First-principles data

| crystal | space group | system | experiment | theory | remark | result |
|---|---|---|---|---|---|---|
| tetragonal TaRu | - | (100)-plane biaxial strain: +0.5% | unstrained TaRu (L1_0, P4/mmm): density = 14.83 g/cm³; unstrained TaRu (P4/mmm): a = 3.02, c = 3.37 Å (diffraction) | r2SCAN | - | c lattice constant 3.414 Å; ρ 14.76 g/cm³; mean nearest-neighbour (NN) spacing 2.750 Å; minimum distance from Ru to its nearest neighbors 2.750 Å; longest Ru–neighbour distance in the first coordination sphere 3.414 Å; strain perpendicular to the (100) plane -0.464 % |
| F6 Ni1 Rh1 | R3̄, rhombohedral | - | - | OFR2 | - | magnetic moment per atom 0.37 μB/atom |
| Ag2 Cl6 K1 P1 | R3, rhombohedral | (0001)-plane biaxial strain: +3% | - | HSE06 | - | volume 32.3 Å^3/atom |
| Hf2 Se6 Zr1 | R3̄, rhombohedral | - | - | GLLB-SC | - | calculated lowest direct band-gap energy E_dir 1.819 eV |
| wurtzite InSb | P6₃mc, hexagonal | +1.2% [0001] uniaxial strain | - | LDA | - | E_strained − E_unstrained 0.968 meV per atom; stress along the uniaxial loading direction (positive for tension) 0.987 GPa |
| ordered Mg₀.₅Zn₀.₅O | P3m1, trigonal | +3% strain along the [112̄0] axis, no transverse cell relaxation | - | LDA+U | - | CBM effective mass 0.27 m0 |
| B2 S4 Sr1 | R3̄, rhombohedral | (0001)-plane biaxial strain: +3% | - | DSH | - | calculated bandgap energy 4.89 eV |
| Al2 Au1 Cu1 Te4 | I4̄, tetragonal | at p = 2 GPa | - | GW (G0W0 from r2SCAN) | - | calculated lowest direct band-gap energy E_dir 1.875 eV |
| Ba2 Mn1 O6 V1 | Fm3̄m, cubic | at p = 10 GPa | - | r2SCAN | doubtful | magnetic moment per atom 0.21 μB/atom |
| HgZn4Se2Te3 | R3m | - | - | r2SCAN | - | volume 27.5 Å^3/atom |
| K1 S2 Sc1 | P6₃/mmc, hexagonal | - | - | PBEsol | - | calculated bandgap energy 1.65 eV |
| wurtzite-derived ZnSiN₂ | - | - | - | PBEsol | - | CBM effective mass 0.33 m0 |
| Ca3GeO5 | P-43m | - | - | PBEsol | - | bulk modulus B 103 GPa |
| rock-salt HgS | Fm3̄m, cubic | - | - | MACE-MPA-0 (machine-learned potential) | - | Voigt–Reuss–Hill shear modulus 20.24 GPa; Hill-averaged Young's modulus 55.31 GPa; single-crystal elastic constant C11 91.76 GPa; single-crystal elastic constant C12 57.56 GPa; single-crystal elastic constant C44 22.65 GPa; Poisson's ratio (Voigt–Reuss–Hill average) 0.366 |
| Co2 Mo1 Ni1 | I4̄m2, tetragonal | - | - | EAM (force field) | - | single-crystal elastic constant C11 115.8 GPa; single-crystal elastic constant C12 193.9 GPa; single-crystal elastic constant C13 137.2 GPa; single-crystal elastic constant C33 183.6 GPa; single-crystal elastic constant C44 86.00 GPa |
| ZrTiPd2Cu2Al2 | P-4m2 | - | - | PBEsol | - | E_f -0.59 eV per atom |
| Fe1 Pt5 | P4/mmm, tetragonal | 120° spiral spin structure | - | PBEsol | - | mean nearest-neighbour (NN) spacing 2.678 Å |
| Sn2Pt3S4Se6 | P3m1 | - | - | HSE06+D3(BJ) | - | calculated bandgap energy 0.00 eV |
| Si2C3 | C2/m | +2% uniaxial strain along [100] | - | PBEsol | - | volume 10.0 Å^3/atom |
| B1 N4 Sc1 Y2 | Pmmm, orthorhombic | - | - | r2SCAN | - | volume 12.3 Å^3/atom |
| Cd2 Hg1 Te3 | Imm2, orthorhombic | - | - | LDA | doubtful: it includes the strain energy of another functional's geometry | E_f -0.29 eV per atom |
| V₂AlC MAX phase | P6₃/mmc, hexagonal | (112̄0)-plane biaxial strain: -0.8% | - | PET-MAD-S 1.6 (machine-learned potential) | - | E_strained − E_unstrained 1.801 meV per atom; half-trace of the in-plane stress tensor (compression negative) -3.112 GPa |
| Mg3 Pb1 Se1 Te3 | Pmm2, orthorhombic | - | - | PBEsol | - | volume 34.5 Å^3/atom |
| GeO2 | C2/m | - | GeO2 (phase not stated): formation enthalpy = -536.8 kJ/mol (298 K) | SevenNet-l3i5 (machine-learned potential) | - | E_f -1.57 eV per atom |
| Lu3 O1 | P6₃/mcm, hexagonal | - | - | HSE06 | - | E_f -1.42 eV per atom |
| Ag2 Li1 Pt9 | P3̄m1, trigonal | (0001)-plane biaxial strain: +0.8% | - | r2SCAN | - | density of electronic states g(E) within roughly 0.4 eV on either side of the Fermi level 0.745 states/eV per atom; E_strained − E_unstrained 1.888 meV per atom; half-trace of the in-plane stress tensor (compression negative) 2.571 GPa |
| As1 C2 Sb1 Sc4 | P6̄m2, hexagonal | (112̄0)-plane biaxial strain: -0.5% | - | r2SCAN | - | volume 17.2 Å^3/atom |
| Cr1 Ni3 | Pmmm, orthorhombic | - | - | PBEsol | - | Poisson's ratio (Voigt–Reuss–Hill average) 0.295; longitudinal wave velocity of the polycrystalline aggregate 6.651 km s⁻¹; shear sound speed (polycrystalline) 3.586 km s⁻¹; θ_D^el 544.8 K |
| S1 Sc3 Se2 | Immm, orthorhombic | - | - | MACE-MPA-0 (machine-learned potential) | - | volume 19.6 Å^3/atom |
| cubic BaFeO₃ | Pm3̄m, cubic | +1.2% [111] uniaxial strain | - | SCAN | - | density of electronic states g(E) within roughly 0.2 eV on either side of the Fermi level 0.135 states/eV per atom; spin polarisation in the vicinity of the Fermi level 66.73 %; largest atomic spin magnetic moment 3.458 μB |
| CsCdCoH6 | P312 | at 3 GPa | - | PBEsol | - | calculated bandgap energy 1.80 eV |
| Al2 Ga2 N1 P3 | P3m1, trigonal | +3% strain along the [0001] axis, no transverse cell relaxation | - | r2SCAN | - | calculated lowest direct band-gap energy E_dir 0.340 eV |